{"formula": "zinc-blende SnC(110) surface", "case": "7.1 Å film with H-terminated surfaces", "xc": "HSE06@PBE", "ionisation energy [eV]": 5.0}
{"formula": "Lu2GeSiO7", "sg": "Cm, #8", "xc": "MACE-MPA-0 (machine-learned potential)", "V/N [Å3/atom]": 13}
{"formula": "Al2BAs3", "sg": "P3m1, #156", "xc": "PET-MAD-S 1.6 (machine-learned potential)", "ΔHf [eV/atom]": -0.2}
{"formula": "Ag-Al compound AgAl6", "sg": "C2/m, #12", "xc": "DFT-PBEsol", "cell length a [Å]": 9.199, "b [Å]": 4.040, "unit-cell edge length c [Å]": 6.236}
{"formula": "rubidium sulfide Rb2S3", "sg": "Cmc2_1, #36", "case": "(100) facet, thickness t = 7.4 Å", "xc": "HSE06@PBE", "ionisation energy [eV]": 5.2}
{"formula": "Ti-Mo-Re compound TiMoRe2", "sg": "Fm-3m, #225", "case": "(110) facet, thickness t = 11.0 Å", "xc": "DFT-PBEsol", "remark": "doubtful: it includes the strain energy of another functional's geometry", "specific surface energy [J/m2]": 3.3}
{"formula": "aluminum vanadium nitride Al3V3N8", "sg": "P-6, #174", "case": "substitutional C on the N site (next to 3 V), 6.25% C-doped", "xc": "DFT-r2SCAN", "remark": "doubtful", "spin polarisation in the vicinity of the Fermi level [%]": -8.60, "net spin magnetic moment per cell [Bohr magnetons]": 0.142, "maximum site-projected spin moment [Bohr magnetons]": 0.040}
{"formula": "Ga4Al2As5Sb", "sg": "P3m1, #156", "case": "substitutional Si on the As site (site 2 of 5), 1 out of 15", "xc": "WC", "remark": "doubtful: it includes the strain energy of another functional's geometry", "substitution energy [eV]": 1.5}
{"formula": "cobalt nickel oxide CoNiO3", "sg": "R-3, #148", "case": "neutral interstitial Li, 40-atom supercell", "xc": "DFT (LDA)", "N(E) within ~0.4 eV of EF [states/eV per atom]": 0.596, "spin polarisation in the vicinity of the Fermi level [%]": 25.48, "net spin magnetic moment per cell [Bohr magnetons]": 8.58, "maximum site-projected spin moment [Bohr magnetons]": 0.760}
{"formula": "GeSi2N4(010) surface", "sg": "P2_1/m, #11", "case": "thickness t = 7.4 Å", "xc": "DFT-PBE", "remark": "doubtful: it includes the strain energy of another functional's geometry", "specific surface energy [J/m2]": 2.4}
{"formula": "Mn-Co-Ni compound MnCo2Ni", "sg": "Pmm2, #25", "case": "(110) facet, thickness t = 6.1 Å", "xc": "DFT-PBE", "net magnetization [μ_B/atom]": 1.9}
{"formula": "Sn4GeC3", "sg": "P-43m, #215", "case": "substitutional N on the Ge site, 1 out of 4", "xc": "mBJ", "calculated HOMO-LUMO energy gap ΔEHL [eV]": 0.000}
{"formula": "sodium iridium oxide Na2IrO3", "sg": "C2/m, #12", "measured": "band gap 0.34 eV (monoclinic layered honeycomb, single crystal, 130 K, angle-integrated photoemission with in-situ potassium deposition)", "xc": "DFT-PBE", "calculated bandgap energy [eV]": 0.0}
{"formula": "ordered Mo0.5W0.5O3", "sg": "P4mm, #99", "xc": "DFT-r2SCAN", "V/N [Å3/atom]": 14}
{"formula": "GeBiSb3Te7", "sg": "P3m1", "case": "neutral Ge interstitial, 36-atom cell, from the pure elements", "xc": "DFT-PBE", "remark": "doubtful: it includes the strain energy of another functional's geometry", "energy of formation [eV]": 1.5}
{"formula": "antifluorite Li2S(111) surface", "sg": "Fm-3m, #225", "case": "thickness t = 6.6 Å", "xc": "HSE03", "calculated minimum direct band gap [eV]": 4.161}
{"formula": "Pb6S5Se(10-10) surface", "sg": "P-3m1, #164", "case": "thickness t = 3.6 Å", "xc": "HSE06@PBE", "ionisation energy [eV]": 5.0}
{"formula": "ordered Ta0.5Nb0.5C(110) surface", "sg": "P4/mmm, #123", "case": "thickness t = 8.9 Å", "xc": "r²SCAN+rVV10", "remark": "doubtful: it includes the strain energy of another functional's geometry", "specific surface energy [J/m2]": 1.9}
{"formula": "Si3GeSn2", "sg": "I-4m2, #119", "xc": "DFT-PBEsol", "remark": "without LO-TO splitting", "ω_max(Γ) [cm-1]": 369}
{"formula": "iron cobalt silicide FeCoSi4", "sg": "R-3m, #166", "xc": "DFT-PBEsol", "cell length a [Å]": 3.780, "unit-cell edge length c [Å]": 18.49, "ρ [g/cm^3]": 4.945, "mean nearest-neighbour distance [Å]": 2.312, "smallest interatomic separation [Å]": 2.312}
{"formula": "Mg-La-In-Pb compound Mg2La12InPb", "sg": "P1, #1", "xc": "PET-OMat-S (machine-learned potential)", "K0 [GPa]": 31}
{"formula": "B2 NiMn", "sg": "Pm-3m", "case": "neutral Ni-on-Mn antisite, 32-atom cell", "xc": "DFT-PBE", "N(E) within ~0.4 eV of EF [states/eV per atom]": 0.742, "spin polarisation in the vicinity of the Fermi level [%]": -40.20, "net spin magnetic moment per cell [Bohr magnetons]": 66.51, "maximum site-projected spin moment [Bohr magnetons]": 3.535}
{"formula": "ZrGeTe", "sg": "P4/nmm", "case": "(100) surface, 3.9 Å film", "xc": "DFT (LDA)", "remark": "doubtful: it includes the strain energy of another functional's geometry", "specific surface energy [J/m2]": 1.0}
{"formula": "Pt-Ni-Al compound PtNiAl2", "sg": "I4/mmm, #139", "case": "(100) facet, thickness t = 10.4 Å", "xc": "DFT-r2SCAN", "mean nearest-neighbour distance [Å]": 2.489, "extent of the slab's atomic coordinates along the surface normal [Å]": 8.473, "smallest interatomic separation [Å]": 2.399}